{"compound": "Mo3ReS5Se3", "space_group": "Pm", "method": "PBE+D3(BJ)", "lattice constant a [Å]": 5.495, "lattice constant b [Å]": 3.166, "c-axis length [Å]": 12.35}
{"compound": "In2Si2O7", "space_group": "C2/m", "system": "(110) surface, 15.6 Å film", "method": "SevenNet-l3i5 (machine-learned potential)", "E_surf [J m-2]": 0.8}
{"compound": "ordered Cd0.25Mg0.75Se", "space_group": "P-43m", "method": "WC", "formation energy from the elements [eV per atom]": -1.1}
{"compound": "Cs3KAg2SbBi", "space_group": "Pm", "method": "PET-MAD-S 1.6 (machine-learned potential)", "formation energy from the elements [eV per atom]": -0.5}
{"compound": "VMoN2", "space_group": "P-3m1", "system": "(10-10) surface, 9.7 Å film", "method": "PBE", "E_vac − E_F [eV]": 4.3}
{"compound": "epsilon-indium monoselenide", "system": "nanosheet, layer count 3", "method": "HSE06@PBE", "conduction band minimum below the vacuum level [eV]": 4.4, "measured": "InSe (layered, R3m): electron affinity = 4.45 eV (few layers)"}
{"compound": "CrVO4-type PVO4", "space_group": "Cmcm", "method": "revTPSS", "remark": "not the ground state", "net magnetic moment μ [μ_B/atom]": 0.3}
{"compound": "ZrMoP2", "space_group": "P-6m2", "method": "PBEsol", "remark": "doubtful", "electronic density of states near the Fermi level (within about 0.2 eV) [states/eV per atom]": 0.190}
{"compound": "ordered Sn0.5Si0.25Ge0.25", "space_group": "P-4m2", "method": "PBEsol", "lattice constant a [Å]": 4.281, "c-axis length [Å]": 6.057, "mass per unit volume [g/cm3]": 5.058, "average nearest-neighbour interatomic distance [Å]": 2.614, "average distance between Ge and its 4 nearest neighbours [Å]": 2.638, "average distance between Sn and its 4 nearest neighbours [Å]": 2.622}
{"compound": "MoSe2 (molybdenum diselenide)", "system": "nanosheet", "method": "PBE", "E_vac − E_VBM [eV]": 5.3}
{"compound": "WC-type ZrS", "space_group": "P-6m2", "method": "PW91", "calculated band gap [eV]": 0.0, "measured": "ZrS (NaCl type, Fm-3m): band gap = 0 eV (a metal, no gap)"}
{"compound": "ordered ZnS0.5Te0.5", "space_group": "R3m", "system": "Ga_Zn (next to 3 S and 1 Te), 7.14% Ga doping", "method": "PBE+D4+U", "total magnetic moment per cell [μB]": 0.926, "largest single-site spin moment (m_max) [μB]": 0.242}
{"compound": "Ca2NH (calcium nitride hydride)", "space_group": "P-3m1", "system": "(10-10)-oriented surface, 9.0-Å-thick slab", "method": "HSE06@PBE", "E_vac − E_VBM [eV]": 3.3}
{"compound": "SrCaAsI", "space_group": "Pmm2", "system": "Ag_Ca, (001) biaxial strain ε_∥ = +1% (ordered-cell indexing), 12.5% Ag", "method": "PBEsol", "lattice constant a [Å]": 4.880, "lattice constant b [Å]": 4.957, "c-axis length [Å]": 7.116, "mean distance between the dopant and its 2 nearest neighbours [Å]": 2.447, "lattice volume change on a per-atom basis [%]": -0.779}
{"compound": "SnTiS4", "space_group": "P-3m1", "method": "WC", "calculated largest eigenvalue gap in the neighborhood of the Fermi level [eV]": 0.361, "calculated gap between the highest occupied and lowest unoccupied levels [eV]": 0.361}
{"compound": "In2NP", "space_group": "R3m", "system": "(11-20)-oriented surface, 7.6-Å-thick slab", "method": "PBEsol", "average nearest-neighbour interatomic distance [Å]": 2.215, "slab thickness d between the centres of the outermost atoms [Å]": 6.877, "min. internuclear distance [Å]": 2.082}
{"compound": "In2AlP2As", "space_group": "P3m1", "system": "(11-20)-oriented surface, 8.3-Å-thick slab", "method": "RPBE", "E_vac − E_VBM [eV]": 5.1}
{"compound": "WPt", "space_group": "Pmma", "system": "(001)-oriented surface, 19.9-Å-thick slab", "method": "PBE", "average nearest-neighbour interatomic distance [Å]": 2.743, "slab thickness d between the centres of the outermost atoms [Å]": 18.00, "min. internuclear distance [Å]": 2.709}
{"compound": "10H-lead iodide", "space_group": "P3m1", "method": "PBE+D3(BJ)", "lattice constant a [Å]": 4.557, "c-axis length [Å]": 34.93, "mass per unit volume [g/cm3]": 6.093, "average nearest-neighbour interatomic distance [Å]": 3.240, "mean layer spacing [Å]": 6.986, "measured": "PbI2 (2H, P-3m1): density = 6.16 g/cm³"}
{"compound": "Hg6SeTe5", "space_group": "Cm", "method": "PBEsol", "min. internuclear distance [Å]": 2.681}
{"compound": "SiC", "space_group": "R-3m", "system": "(11-20) surface, 10.8 Å film", "method": "MACE-MPA-0 (machine-learned potential)", "E_surf [J m-2]": 1.9, "measured": "SiC (hexagonal, P63mc): mean surface energy = 3 J/m²"}
{"compound": "CaGa2As2", "space_group": "R-3m", "system": "(11-20) surface, 8.1 Å film", "method": "MACE-MPA-0 (machine-learned potential)", "E_surf [J m-2]": 0.6}
{"compound": "HgZnSeTe", "space_group": "P3m1", "method": "PET-OMAD-S (machine-learned potential)", "bulk elastic modulus [GPa]": 49}
{"compound": "HfSnS4", "space_group": "P-3m1", "system": "Al_Hf, 1 out of 4", "method": "r2SCAN+rVV10", "substitution energy [eV]": 3.6}
{"compound": "SnSi3CGe3", "space_group": "Cm", "system": "Nb substituting for Sn, 1 in 4", "method": "HSE06", "remark": "doubtful: a missing or small moment may come from starting with too little spin, or none", "total magnetic moment per cell [μB]": 0.000, "largest single-site spin moment (m_max) [μB]": 0.001}
{"compound": "CdZn3O4", "space_group": "P3m1", "method": "RPBE+D3", "calculated E_g^dir [eV]": 0.265, "measured": "CdZn3O4 (alloy, P63mc): band gap = 2.46 eV (film, near-band-edge luminescence)"}
{"compound": "FePdNi", "space_group": "Imm2", "system": "(010)-oriented surface, 5.3-Å-thick slab", "method": "PBEsol", "electronic density of states near the Fermi level (within about 0.2 eV) [states/eV per atom]": 1.229, "DOS spin polarization near E_F [%]": -67.90, "largest single-site spin moment (m_max) [μB]": 3.050}
{"compound": "BaSr2Ti3O9", "space_group": "P-3m1", "system": "Sb_Ti (site 1 of 2), 1 out of 9", "method": "PBE", "remark": "doubtful", "substitution energy [eV]": 6.0}
{"compound": "In3AsSb2", "space_group": "I-4m2", "system": "(100) surface, 9.1 Å film", "method": "PET-MAD-S 1.6 (machine-learned potential)", "E_surf [J m-2]": 0.5}
{"compound": "LaNi2P2", "space_group": "I4/mmm", "system": "(100)-oriented surface, 5.9-Å-thick slab", "method": "r2SCAN+rVV10", "E_vac − E_F [eV]": 3.9}
{"compound": "α-PbO2-type germanium dioxide", "method": "r2SCAN", "lattice constant a [Å]": 4.318, "lattice constant b [Å]": 5.332, "c-axis length [Å]": 4.780, "mass per unit volume [g/cm3]": 6.315, "average nearest-neighbour interatomic distance [Å]": 1.869, "average distance between Ge and its 6 nearest neighbours [Å]": 1.896, "measured": "GeO2 (α, tetragonal, P42/mnm): density = 6.239 g/cm³ (293 K)"}
{"compound": "w-boron nitride", "space_group": "P6_3mc", "system": "neutral V_B, biaxial ε_∥ = +1.5% on (0001), 48 atoms/cell", "method": "PBE", "total magnetic moment per cell [μB]": 3, "largest single-site spin moment (m_max) [μB]": 0.362}